Formula	Space group	Case	expt.	Method	Remark	Result
Mg3HgSe4	P-43m	-	-	PET-OMAD-S (machine-learned potential)	-	mean κ<sub>lat</sub> (T = 300 K) 1.617 W/(m K); isotropic average of the lattice thermal conductivity tensor at 300 K in the absence of isotopic disorder 1.645 W/(m K)
Mg3Zn2O5	I4/mmm	-	-	PET-MAD-S 1.6+D3(BJ) (machine-learned potential)	-	mean κ<sub>lat</sub> (T = 300 K) 16.07 W/(m K); 300 K lattice thermal conductivity (LTC) transverse to the c axis 18.60 W/(m K); isotropic average of the lattice thermal conductivity tensor at 300 K in the absence of isotopic disorder 16.54 W/(m K)
wurtzite HgTe	P63mc	-	HgTe (sphalerite, F-43m): thermal conductivity = 2 W/(m K) (300 K)	PBEsol	doubtful	mean κ<sub>lat</sub> (T = 300 K) 1.585 W/(m K); 300 K lattice thermal conductivity (LTC) transverse to the c axis 1.493 W/(m K); isotropic average of the lattice thermal conductivity tensor at 300 K in the absence of isotopic disorder 1.589 W/(m K)
ordered Cd<sub>0.5</sub>Hg<sub>0.5</sub>S	#115	-	-	PBEsol	doubtful: two programs disagree under PBEsol	mean κ<sub>lat</sub> (T = 300 K) 2.218 W/(m K); 300 K lattice thermal conductivity (LTC) transverse to the c axis 2.456 W/(m K); isotropic average of the lattice thermal conductivity tensor at 300 K in the absence of isotopic disorder 2.242 W/(m K)
ferroelectric lithium niobate	-	under 12 GPa	LiNbO3 (R3c) at ambient pressure: thermal conductivity = 4.6 W/(m K), thermal conductivity = 4.5 W/(m K) (single crystal, in the basal plane, 300 K), thermal conductivity = 4.4 W/(m K) (single crystal, along c, 300 K)	r²SCAN	-	mean κ<sub>lat</sub> (T = 300 K) 8.509 W/(m K); 300 K lattice thermal conductivity (LTC) transverse to the c axis 7.817 W/(m K); c-axis κ<sub>lat</sub> at 300 K 9.892 W/(m K); isotropic average of the lattice thermal conductivity tensor at 300 K in the absence of isotopic disorder 8.527 W/(m K)
ordered Hg<sub>0.25</sub>Zn<sub>0.75</sub>S	#160	-	-	PET-OMat-S (machine-learned potential)	-	mean κ<sub>lat</sub> (T = 300 K) 2.937 W/(m K); 300 K lattice thermal conductivity (LTC) transverse to the c axis 3.657 W/(m K); c-axis κ<sub>lat</sub> at 300 K 1.497 W/(m K); isotropic average of the lattice thermal conductivity tensor at 300 K in the absence of isotopic disorder 3.006 W/(m K)
rhombohedral lanthanum gallate	-	under 10 GPa	-	PET-OMat-S (machine-learned potential)	-	mean κ<sub>lat</sub> (T = 300 K) 3.849 W/(m K); 300 K lattice thermal conductivity (LTC) transverse to the c axis 3.558 W/(m K); c-axis κ<sub>lat</sub> at 300 K 4.432 W/(m K); isotropic average of the lattice thermal conductivity tensor at 300 K in the absence of isotopic disorder 3.860 W/(m K)
zinc-blende boron phosphide	#216	-	thermal conductivity = 350 W/(m K) (300 K)	r²SCAN	-	mean κ<sub>lat</sub> (T = 300 K) 471.9 W/(m K); isotropic average of the lattice thermal conductivity tensor at 300 K in the absence of isotopic disorder 524.9 W/(m K)
Al<sub>2</sub>O<sub>3</sub> (alumina)	#194	under 8 GPa	Al2O3 (corundum, R-3c) at ambient pressure: thermal conductivity = 0.3 W/(cm K) (in the basal plane, 298 K); Al2O3 (phase not stated) at ambient pressure: thermal conductivity = 40 W/(m K) (single crystal, 300 K); Al2O3 (sapphire, R-3c) at ambient pressure: thermal conductivity = 0.4 W/(cm K) (single crystal, along c, 300 K)	PET-OMat-S (machine-learned potential)	-	mean κ<sub>lat</sub> (T = 300 K) 18.50 W/(m K); 300 K lattice thermal conductivity (LTC) transverse to the c axis 18.45 W/(m K); c-axis κ<sub>lat</sub> at 300 K 18.61 W/(m K); isotropic average of the lattice thermal conductivity tensor at 300 K in the absence of isotopic disorder 18.52 W/(m K)
Fe4 Nb3 Sb4 V1	#215	-	-	PET-OMat-S (machine-learned potential)	-	mean κ<sub>lat</sub> (T = 300 K) 18.29 W/(m K); isotropic average of the lattice thermal conductivity tensor at 300 K in the absence of isotopic disorder 18.42 W/(m K)
ordered InTe<sub>0.5</sub>S<sub>0.5</sub>	#31	+2.4% uniaxial deformation along [001]	-	PET-OMAD-S (machine-learned potential)	-	mean κ<sub>lat</sub> (T = 300 K) 1.450 W/(m K); isotropic average of the lattice thermal conductivity tensor at 300 K in the absence of isotopic disorder 1.455 W/(m K)
fluorite-type SrCl2	Fm-3m	-	thermal conductivity = 2.2074 W/(m K) (ceramic, 299.01 K, hot pressed with 3 vol% TiO2, corrected for TiO2 and radiation, radial heat flow)	PET-OMat-S (machine-learned potential)	-	mean κ<sub>lat</sub> (T = 300 K) 1.939 W/(m K); isotropic average of the lattice thermal conductivity tensor at 300 K in the absence of isotopic disorder 1.948 W/(m K)
GaN (gallium nitride)	#136	-	GaN (P63mc): thermal conductivity = 2 W/(cm K) (approximate), thermal conductivity = 2 W/(cm K) (single crystal, 1e+18 carriers per cm³, in the basal plane, 298 K, n-type, laser flash), thermal conductivity = 2 W/(cm K), or 200 W/(m K) (single crystal, 1e+18 carriers per cm³, along c, 298 K, n-type, laser flash)	r²SCAN	-	mean κ<sub>lat</sub> (T = 300 K) 151.0 W/(m K); 300 K lattice thermal conductivity (LTC) transverse to the c axis 135.3 W/(m K); c-axis κ<sub>lat</sub> at 300 K 182.3 W/(m K); isotropic average of the lattice thermal conductivity tensor at 300 K in the absence of isotopic disorder 163.4 W/(m K)
zinc-blende ZnSe	#216	+1% uniaxial deformation along [110]	unstrained ZnSe (F-43m): thermal conductivity = 18 W/(m K) (300 K, CVD material)	r²SCAN	-	mean κ<sub>lat</sub> (T = 300 K) 18.18 W/(m K); isotropic average of the lattice thermal conductivity tensor at 300 K in the absence of isotopic disorder 19.32 W/(m K)
ZnSnP2	P-4m2	+0.8% biaxial strain in the (001) plane	unstrained ZnSnP2 (I-42d): thermal conductivity = 4.2 W/(m K) (polycrystal, 300 K, flash thermal diffusivity)	r²SCAN	-	mean κ<sub>lat</sub> (T = 300 K) 43.68 W/(m K); 300 K lattice thermal conductivity (LTC) transverse to the c axis 45.07 W/(m K); c-axis κ<sub>lat</sub> at 300 K 40.89 W/(m K); isotropic average of the lattice thermal conductivity tensor at 300 K in the absence of isotopic disorder 51.53 W/(m K)
Zn3SSe2	Cmc21	-	-	PET-OMat-S+D3(BJ) (machine-learned potential)	-	mean κ<sub>lat</sub> (T = 300 K) 12.88 W/(m K); isotropic average of the lattice thermal conductivity tensor at 300 K in the absence of isotopic disorder 13.45 W/(m K)
Mg1 Se2 Te1 Zn2	#156	-	-	r²SCAN	-	mean κ<sub>lat</sub> (T = 300 K) 8.097 W/(m K); 300 K lattice thermal conductivity (LTC) transverse to the c axis 8.369 W/(m K); c-axis κ<sub>lat</sub> at 300 K 7.553 W/(m K); isotropic average of the lattice thermal conductivity tensor at 300 K in the absence of isotopic disorder 8.473 W/(m K)
LiMgSeI	R3m	-	-	r²SCAN	-	mean κ<sub>lat</sub> (T = 300 K) 5.528 W/(m K); 300 K lattice thermal conductivity (LTC) transverse to the c axis 6.495 W/(m K); c-axis κ<sub>lat</sub> at 300 K 3.594 W/(m K); isotropic average of the lattice thermal conductivity tensor at 300 K in the absence of isotopic disorder 5.670 W/(m K)
Au2GaAlO4	Pnnm	-	-	PBEsol	doubtful	mean κ<sub>lat</sub> (T = 300 K) 20.94 W/(m K); isotropic average of the lattice thermal conductivity tensor at 300 K in the absence of isotopic disorder 21.05 W/(m K)
Al3 As1 P2	#119	under 2 GPa	-	r²SCAN	-	mean κ<sub>lat</sub> (T = 300 K) 57.00 W/(m K); 300 K lattice thermal conductivity (LTC) transverse to the c axis 64.50 W/(m K); isotropic average of the lattice thermal conductivity tensor at 300 K in the absence of isotopic disorder 57.00 W/(m K)
ordered Sc<sub>0.5</sub>Al<sub>0.5</sub>N	#115	under 8 GPa	-	PET-MAD-S 1.6 (machine-learned potential)	-	mean κ<sub>lat</sub> (T = 300 K) 95.04 W/(m K); 300 K lattice thermal conductivity (LTC) transverse to the c axis 109.3 W/(m K); c-axis κ<sub>lat</sub> at 300 K 66.53 W/(m K); isotropic average of the lattice thermal conductivity tensor at 300 K in the absence of isotopic disorder 95.11 W/(m K)
Ga<sub>2</sub>Te<sub>3</sub> (gallium(III) telluride)	#109	-	Ga2Te3 (F-43m): thermal conductivity = 0.5 W/(m K) (lowest value, nearly temperature independent); Ga2Te3 (defect zinc blende, F-43m): thermal conductivity = 0.469 W/(m K) (lattice part)	r²SCAN	doubtful	mean κ<sub>lat</sub> (T = 300 K) 1.466 W/(m K); 300 K lattice thermal conductivity (LTC) transverse to the c axis 1.523 W/(m K); c-axis κ<sub>lat</sub> at 300 K 1.352 W/(m K); isotropic average of the lattice thermal conductivity tensor at 300 K in the absence of isotopic disorder 1.478 W/(m K)
ordered Ga<sub>0.25</sub>Al<sub>0.75</sub>N	#12	under 8 GPa	-	PET-OMat-S (machine-learned potential)	-	mean κ<sub>lat</sub> (T = 300 K) 25.38 W/(m K); isotropic average of the lattice thermal conductivity tensor at 300 K in the absence of isotopic disorder 25.56 W/(m K)
gallium antimonide-I	-	-	thermal conductivity = 0.35 W/(cm K), or 35 W/(m K) (cubic, 298 K)	r²SCAN	-	mean κ<sub>lat</sub> (T = 300 K) 36.71 W/(m K); isotropic average of the lattice thermal conductivity tensor at 300 K in the absence of isotopic disorder 37.66 W/(m K)
RbLi2Bi	R-3m	-	-	PBEsol	doubtful	mean κ<sub>lat</sub> (T = 300 K) 0.956 W/(m K); 300 K lattice thermal conductivity (LTC) transverse to the c axis 1.249 W/(m K); c-axis κ<sub>lat</sub> at 300 K 0.370 W/(m K); isotropic average of the lattice thermal conductivity tensor at 300 K in the absence of isotopic disorder 0.983 W/(m K)
ordered Mg<sub>0.75</sub>Zn<sub>0.25</sub>O	#156	-	-	PET-OMat-S (machine-learned potential)	-	mean κ<sub>lat</sub> (T = 300 K) 39.19 W/(m K); 300 K lattice thermal conductivity (LTC) transverse to the c axis 48.10 W/(m K); c-axis κ<sub>lat</sub> at 300 K 21.37 W/(m K); isotropic average of the lattice thermal conductivity tensor at 300 K in the absence of isotopic disorder 42.53 W/(m K)
Mg5 O6 Zn1	#115	under 1.5 GPa	-	r²SCAN	-	mean κ<sub>lat</sub> (T = 300 K) 27.59 W/(m K); 300 K lattice thermal conductivity (LTC) transverse to the c axis 26.56 W/(m K); c-axis κ<sub>lat</sub> at 300 K 29.66 W/(m K); isotropic average of the lattice thermal conductivity tensor at 300 K in the absence of isotopic disorder 29.04 W/(m K)
Ag2 Mg1 Pb1 S4	#111	-	-	r²SCAN	doubtful	mean κ<sub>lat</sub> (T = 300 K) 0.959 W/(m K); c-axis κ<sub>lat</sub> at 300 K 0.876 W/(m K); isotropic average of the lattice thermal conductivity tensor at 300 K in the absence of isotopic disorder 0.963 W/(m K)
LiYAuIn	F-43m	-	-	r²SCAN	-	mean κ<sub>lat</sub> (T = 300 K) 3.008 W/(m K); isotropic average of the lattice thermal conductivity tensor at 300 K in the absence of isotopic disorder 3.043 W/(m K)
GaAlN2	Pmmn	+3% shear strain between [010] and [001]	-	PET-OMAD-S (machine-learned potential)	-	mean κ<sub>lat</sub> (T = 300 K) 14.12 W/(m K); isotropic average of the lattice thermal conductivity tensor at 300 K in the absence of isotopic disorder 14.18 W/(m K)
ordered Mg<sub>0.75</sub>Hg<sub>0.25</sub>Te	#215	-	-	r²SCAN	doubtful: two programs disagree under PBEsol	mean κ<sub>lat</sub> (T = 300 K) 2.640 W/(m K)
ordered In<sub>0.75</sub>Al<sub>0.25</sub>As<sub>0.5</sub>P<sub>0.5</sub>	#156	-	-	PET-OMat-S (machine-learned potential)	-	mean κ<sub>lat</sub> (T = 300 K) 22.09 W/(m K); 300 K lattice thermal conductivity (LTC) transverse to the c axis 24.06 W/(m K); c-axis κ<sub>lat</sub> at 300 K 18.16 W/(m K); isotropic average of the lattice thermal conductivity tensor at 300 K in the absence of isotopic disorder 22.16 W/(m K)